| formula | space group | case | experimental value | theory | remark | result |
|---|---|---|---|---|---|---|
| TaZrTiS6 | - | 2D sheet | - | DFT-r2SCAN | - | work function Φ 5.45 eV |
| InAlPSb | Pmm2 | - | - | DFT-r2SCAN | - | min. optical phonon freq. at Γ (imag. as negative) 69.49 cm-1 |
| SnGeSi6 | P-42m, #111 | uniaxially strained by +2.25% along [110] | - | HSE06@PBE | - | calculated band gap 0.64 eV |
| NiAs-type CrTe | P63/mmc | -2% biaxial strain in the (0001) plane | unstrained CrTe (NiAs type, P63/mmc): ordered moment 2.45 μB (for Cr) | DFT-PBEsol | - | average DOS within approximately ±0.2 eV of the Fermi level 0.743 states/eV per atom; average band velocity magnitude at EF 3.594 10⁵ m/s; spin polarization ratio near the Fermi energy 33.46 %; highest spin magnetic moment among all atomic sites 2.948 μB; energy relative to the unstrained structure 6.356 meV/atom; average in-plane stress (tensile positive) -2.265 GPa |
| W7Mo | C2/m | - | - | GFN1-xTB (tight binding) | - | cell volume per atom 17.2 Å³ per atom |
| cubic ruthenium diselenide | - | - | - | PBE+D3(BJ) | - | G_VRH 100.4 GPa; modulus of elasticity (Hill average) 247.4 GPa; C11 335.7 GPa; C12 62.43 GPa; C44 81.60 GPa |
| B1 carborundum | - | - | SiC (alpha, P63mc): shear modulus 192 GPa (293 K); SiC (phase not stated): Young's modulus 400 GPa (fibre), Poisson's ratio 0.16 (ceramic, hot pressed) | PET-OMAD-S (machine-learned potential) | - | G_VRH 283.3 GPa; modulus of elasticity (Hill average) 622.7 GPa; C11 531.5 GPa; C12 122.4 GPa; C44 352.4 GPa; Poisson's ratio (Hill) 0.099 |
| LiRu4Co3O12 | Im-3, #204 | - | - | PBE+U | - | cell volume per atom 10.4 Å³ per atom |
| NiHI | P6_3/mmc, #194 | - | - | SevenNet-0 (machine-learned potential) | doubtful: it relaxed to a cell whose proportions differ from the given one's by over 8% | E_form 0.01 eV atom⁻¹ |
| Mg2GeSiO6 | R3, #146 | R3 ordering, 12% unlike pairs | - | MACE-MPA-0 (machine-learned potential) | - | energy measured from that of the R3 ordering with an unlike-pair fraction of 25% 128.3 meV/atom |
| TaMoW2 | F-43m, #216 | - | - | rev-vdW-DF2 | - | E_form -0.11 eV atom⁻¹ |
| indium monobromide | - | 2D sheet | - | DFT-PBE | - | electron affinity χ 2.65 eV |
| L12 trinickel silicide | - | +2.4% isotropic strain within the (111) plane | - | DFT-PBEsol | - | average band velocity magnitude at EF 1.648 10⁵ m/s; energy relative to the unstrained structure 16.37 meV/atom; average in-plane stress (tensile positive) 10.13 GPa |
| Ga5AlP5Sb | P3m1, #156 | - | - | PET-OMat-S (machine-learned potential) | - | E_form -0.36 eV atom⁻¹ |
| In2GaAlAs3P | Cm, #8 | - | - | PBE+D3 | - | conduction-band effective mass 0.05 m_0 |
| CdHgSTe | R3m, #160 | -1.5% isotropic strain within the (0001) plane | - | Stillinger-Weber (force field) | - | cell volume per atom 28.6 Å³ per atom |
| TiSiN2O | Cc | -0.5% uniaxial strain along [001] | - | DFT-PBEsol | - | cell volume per atom 14.1 Å³ per atom |
| baddeleyite-type TaNO | - | +0.8% isotropic strain within the (010) plane | unstrained TaNO (P21/c): volume 10.66 Å³/atom (diffraction) | PET-OMat-S (machine-learned potential) | - | cell volume per atom 11.0 Å³ per atom |
| Ni | Fm-3m | - | saturation moment per atom 0.6 μB (bulk value) | revTPSS | - | net magnetic moment μ 0.66 μB per atom |
| fluorite-type Al2Cu | - | -1% isotropic strain within the (001) plane | - | DFT (LDA) | - | min. optical phonon freq. at Γ (imag. as negative) 276.5 cm-1 |
| MnLi | Pm-3m, #221 | - | - | DFT-PBE | - | cell volume per atom 14.6 Å³ per atom |
| CaCo2Ga3Al6 | P6/mmm, #191 | - | - | DFT-PBE | - | E_form -0.34 eV atom⁻¹ |
| Ga2AlInS6 | Cm, #8 | - | - | SevenNet-l3i5 (machine-learned potential) | without LO-TO splitting | highest-frequency Γ mode without LO–TO splitting 462 cm-1 |
| HfZrCrN3 | P3m1, #156 | - | - | DFT-PBE | - | E_form -1.27 eV atom⁻¹ |